Calculated properties

Cd<sub>5</sub>HgS<sub>2</sub>Se<sub>4</sub> in P3m1 / PET-OMat-S (machine-learned potential) / mean atomic volume 28.8 Å³ per atom
B<sub>2</sub>NP in P3m1 / PBE+D3(BJ) / mean atomic volume 10.5 Å³ per atom
HfCr<sub>2</sub> in P6<sub>3</sub>/mmc / WC / density of states within about 0.4 eV of the Fermi energy 0.844 states/eV per atom
TiPtNi<sub>2</sub>Si<sub>4</sub> in Pm / GGA-PBEsol / calculated band gap 0.00 eV
NaTaO<sub>3</sub> in Pnma / r2SCAN meta-GGA / mean atomic volume 12.8 Å³ per atom [expt.: volume 11.74 Å³/atom (diffraction)]
ordered Sn<sub>0.5</sub>Ge<sub>0.25</sub>Si<sub>0.25</sub>O<sub>2</sub> in P2/m / rigid-ion Morse (force field) (remark: without LO-TO splitting) / highest Γ-point phonon frequency 928 cm^-1
Ca<sub>3</sub>MnO<sub>4</sub> in C2/m, under biaxial strain of +1% in the (010) plane / GGA-PBEsol / longest O–neighbour distance in the first coordination sphere 2.415 Å / (010) out-of-plane strain -0.674 %
Pb<sub>2</sub>ZnS<sub>2</sub>Se in P3m1 / PET-MAD-S 1.6 (machine-learned potential) / mean atomic volume 24.3 Å³ per atom